Simulation summary

When neutral antisite Al on the Cu sublattice in 2H-AlCuO2 (32-atom supercell, elemental reference states) is calculated with SevenNet-l3i5+D3(BJ) (machine-learned potential), the energy of formation is -1.2 eV. We ran PBE on the gamma-SnF2 (001) surface (d_slab = 8.2 Å) and found that its E_vac − E_VBM is 5.8 eV. We ran PBE on monoclinic ScYLa2O6 (No. 6) and found that its G_VRH is 32.05 GPa, its VRH-averaged elastic modulus E is 82.27 GPa, its highest Γ-point phonon frequency of the simulation cell is 566.1 cm⁻¹, its isotropic Poisson ratio (VRH) is 0.283, its longitudinal wave speed cL in a polycrystal is 4.592 km/s and its speed of sound (shear waves, polycrystal) is 2.525 km/s. When Te at the S position (site 5 of 5) in trigonal Hf3S5Se (No. 156) (1 of 20 replaced) is calculated with vdW-DF-cx, the calculated width of the largest electronic gap close to EF is 0.484 eV and the calculated energy of the lowest unoccupied state relative to the highest occupied state is 0.484 eV. In the lab, undoped Hf3S5Se (alloy, P-3m1) shows a band gap of 1.73 eV (300 K, optical absorption edge). When monoclinic GeCN2O (No. 9) is calculated with PBE, the me* is 0.81 m_e. We ran PBE on a neutral vacant Zr site in monoclinic ordered Zr0.25Ti0.75Si (No. 6) (simulation box of 32 atoms) and found that its average DOS within approximately ±0.4 eV of the Fermi level is 0.502 states/eV per atom. We ran PBEsol on Ga substituting for Zn (next to 2 S and 2 Se) in Zn3S2Se (Imm2) (1 in 15) and found that its cell length a is 3.861 angstrom, its unit-cell edge length b is 11.67 angstrom, its unit-cell parameter c is 5.471 angstrom, its average distance from the dopant site to its 4 nearest neighbors is 2.474 angstrom and its per-atom volume change ΔV/V0 is 1.529 %. When the (001) surface of rock-salt HfN (Fm-3m) (9.1 Å film) is calculated with PBE (remark: doubtful), the work function Φ is 2.5 eV. Experiment gives HfN (Fm-3m) a work function of 3.7 eV. We ran PBEsol on Te substituting for Cl in Li2ZnCl4 (I41/amd) (1 in 16) and found that its cell length a is 7.272 angstrom, its unit-cell parameter c is 10.48 angstrom, its average distance from the dopant site to its 4 nearest neighbors is 2.734 angstrom and its per-atom volume change ΔV/V0 is 3.373 %. We ran PBEsol on the (11-20) surface of InGaP2 (P3m1) (6.0 Å film) and found that its EA is 4.5 eV. We ran PBE on the (0001) surface of hexagonal Mn3Ga (P63/mmc) (4.2 Å film) (remark: doubtful) and found that its average nearest-neighbor distance is 2.383 angstrom, its slab thickness between the outermost nuclei is 2.548 angstrom and its minimum atomic pair distance r_min is 2.311 angstrom. When sulvanite-type TaCu3S4 (No. 215) is calculated with PBEsol, the ΔEf is -0.6 eV per atom. We ran PBEsol on the monoclinic Al3Rh2Ir (001) surface (No. 12) (d_slab = 6.3 Å) and found that its calculated band-gap energy is 0.0 eV. When orthorhombic PdRbCsBrCl5 (No. 44) is calculated with LDA, the calculated band-gap energy is 0.8 eV. When the tetragonal Ni2CoSi6 (100) surface (No. 139) (d_slab = 5.7 Å) is calculated with PBEsol, the work function Φ is 4.9 eV. When a neutral Al vacancy in InGa2AlSb4 (Pmm2) (32-atom cell, from the pure elements) is calculated with MACE-MPA-0 (machine-learned potential), the energy of formation is 1.4 eV.